Computed values

ordered Mg0.75Zn0.25O [Cmmm] / DFT-PBEsol / E_form: -2.5 eV atom⁻¹
ScLuY2O6 [I-42m] / SCAN (remark: doubtful: it includes the strain energy of another functional's geometry) / E_form: -3.2 eV atom⁻¹
SrNi4As6 [C2/c] / DFT-PBE / E_form: -0.4 eV atom⁻¹
TiNbVN3 [C2/m] / DFT-PBE / E_form: -1.2 eV atom⁻¹
VNbO4 [P21/c], ferromagnetic order / DFT-r2SCAN (remark: doubtful: it includes the strain energy of another functional's geometry) / E_form: -2.9 eV atom⁻¹
Sn2GePb [P3m1] / rSCAN (remark: doubtful: it includes the strain energy of another functional's geometry) / E_form: 0.2 eV atom⁻¹
GdNi4As12 [Im-3] / PBE+U / E_form: -0.3 eV atom⁻¹
InB3N4 [P-43m] / vdW-DF-cx / E_form: -0.6 eV atom⁻¹
K2Na2OCl2 [I4/mmm] / SevenNet-l3i5 (machine-learned potential) / E_form: -1.5 eV atom⁻¹
SrZn2Ge2 [I4/mmm] / r2SCAN+rVV10 (remark: doubtful: it includes the strain energy of another functional's geometry) / E_form: -0.4 eV atom⁻¹
CaIn2Si2 [P4mm] / DFT-PBEsol / E_form: 0.0 eV atom⁻¹
LiAuB2C2 [P-3m1] / DFT-PBEsol / E_form: 0.1 eV atom⁻¹
ScCu3In2O6 [C2/m] / SevenNet-0+D3(BJ) (machine-learned potential) / E_form: -1.6 eV atom⁻¹
ordered Mg0.5Zn0.5GeO3 [Cm] / MACE-MPA-0 (machine-learned potential) / E_form: -2.0 eV atom⁻¹
Sr2HfZrO6 [I4/m] / revTPSS (remark: doubtful: it includes the strain energy of another functional's geometry) / E_form: -3.4 eV atom⁻¹
ordered Zr0.5Ti0.5O2 [P2/c] / DFT-PBEsol / E_form: -3.3 eV atom⁻¹ [experimental value: Zr0.5Ti0.5O2 (alloy, Pbcn): formation enthalpy -3.496 eV/atom (298.15 K, oxide-melt solution calorimetry)]
SrLa2Sn3O9 [P-3m1] / DFT-PBE (remark: doubtful: it includes the strain energy of another functional's geometry) / E_form: -2.0 eV atom⁻¹
AlInSe2Te [R3m] / PBE+D3(BJ) / E_form: -0.5 eV atom⁻¹
Ta4CN [P312] / DFT-PBE (remark: doubtful: it includes the strain energy of another functional's geometry) / E_form: -0.9 eV atom⁻¹
Ga2TeSe [P-3m1] / PBE+D3(BJ) / E_form: -0.4 eV atom⁻¹
Fe2Ga [Cmmm] / LAK (remark: doubtful: it includes the strain energy of another functional's geometry) / E_form: 0.2 eV atom⁻¹
MoV3Se8 [C2/m] / rev-vdW-DF2 (remark: doubtful: it includes the strain energy of another functional's geometry) / E_form: -0.6 eV atom⁻¹
ordered Hf0.25Zr0.5Ti0.25Si2 [Amm2] / DFT-r2SCAN (remark: doubtful: it includes the strain energy of another functional's geometry) / E_form: -0.6 eV atom⁻¹
YCu2InO4 [C2/m] / MS2 (remark: doubtful: it includes the strain energy of another functional's geometry) / E_form: -1.7 eV atom⁻¹